Simulation summary

r2SCAN predicts that tetragonal CuFe₂Hf₅ in P4/mmm, no. 123 (remark: the magnetic order is undecided) has a magnetic moment of 0.2 μB per atom.

r2SCAN+rVV10 gives hexagonal AlCu₃As₂ in P6₃/mmc, no. 194 a magnetic moment of 0.0 μB per atom.

r2SCAN gives tetragonal VCdCaO₃Te in P4/nmm, no. 129 (remark: the magnetic order is undecided) a magnetic moment of 0.0 μB per atom.

r2SCAN gives In6B in P-1 a magnetic moment of 0.0 μB per atom.

r2SCAN gives tetragonal Mo₂BaO₆ in P4/mmm, no. 123 a magnetic moment of 0.0 μB per atom.

r2SCAN predicts that Sr4O3 in P4mm (remark: the magnetic order is undecided) has a magnetic moment of 0.0 μB per atom.

r2SCAN gives Sr2FeAuS4 in P4/mmm a magnetic moment of 0.0 μB per atom.

r2SCAN predicts that Sr10Ni5O19 in C2/m (remark: the magnetic order is undecided) has a magnetic moment of 0.1 μB per atom.

r2SCAN predicts that tetragonal Co₂Fe₃Si₃ in I4̄2d, no. 122 has a magnetic moment of 0.8 μB per atom.

r2SCAN+rVV10 gives monoclinic Ga₂LaP₃ in Pc, no. 7 a magnetic moment of 0.0 μB per atom.

r2SCAN predicts that monoclinic NiMn₂CrTiZr in Cm, no. 8 has a magnetic moment of 0.3 μB per atom.

r2SCAN predicts that orthorhombic Nb₃N in Cmcm, no. 63 has a magnetic moment of 0.0 μB per atom.

r2SCAN predicts that NdTi5Sb in I4mm (remark: 4f moments left out) has a magnetic moment of 0.0 μB per atom.

r2SCAN gives Sr3Nb2As4 in C2/c a magnetic moment of 0.2 μB per atom.

r2SCAN+rVV10 gives Mn5CoP5 in Cmc21 (remark: the magnetic order is undecided) a magnetic moment of 0.0 μB per atom.

r2SCAN predicts that Sr3YFeN4 in P-6c2 has a magnetic moment of 0.3 μB per atom.

r2SCAN+U predicts that FeSbO4 in Pnc2 has a magnetic moment of 0.0 μB per atom.

r2SCAN+rVV10 predicts that tetragonal VCd₄Na₃S₈ in P4̄, no. 81 has a magnetic moment of 0.0 μB per atom.

r2SCAN predicts that orthorhombic CoFeLu₂C₂ in Pmmm, no. 47 has a magnetic moment of 0.0 μB per atom.

r2SCAN predicts that nine-layer rhombohedral barium ruthenate (remark: the magnetic order is undecided) has a magnetic moment of 0.1 μB per atom. Experiment gives BaRuO3 (3C cubic perovskite, Pm-3m) a saturation moment per atom of 0.16 μB.

HSE06 gives rhombohedral Cr₆AlLu₂N₉ in R3̄, no. 148 a magnetic moment of 0.0 μB per atom.

r2SCAN predicts that Re2C in P63/mmc has a magnetic moment of 0.0 μB per atom.

PBEsol predicts that monoclinic Ti₂CdY₂S₇ in C2/m, no. 12 has a magnetic moment of 0.0 μB per atom.

r2SCAN gives MAB phase manganese aluminum boride in Cmmm, no. 65 a magnetic moment of 0.0 μB per atom.

r2SCAN+rVV10 predicts that monoclinic Sb₂SiTe₅ in P2/m, no. 10 has a magnetic moment of 0.0 μB per atom.

r2SCAN gives monoclinic SnZn₂Co₅MoHf in C2/m, no. 12 a magnetic moment of 0.0 μB per atom.

r2SCAN gives Sr3NiO5 in P4/mmm (remark: the magnetic order is undecided) a magnetic moment of 0.1 μB per atom.

r2SCAN+rVV10 predicts that MgGeBi2 in P-4m2 has a magnetic moment of 0.0 μB per atom.

r2SCAN+rVV10 gives CuW2O7 in C2/c (remark: the magnetic order is undecided) a magnetic moment of 0.1 μB per atom.

r2SCAN+U gives triclinic Fe₂O(SO₄)₂·8H₂O in P1̄, no. 2 a magnetic moment of 0.0 μB per atom.

r2SCAN predicts that Li2SrCr2Se5 in P63/mmc (remark: the magnetic order is undecided) has a magnetic moment of 0.6 μB per atom.

r2SCAN+rVV10 predicts that trigonal Ag₃As₂ in P3, no. 143 has a magnetic moment of 0.0 μB per atom.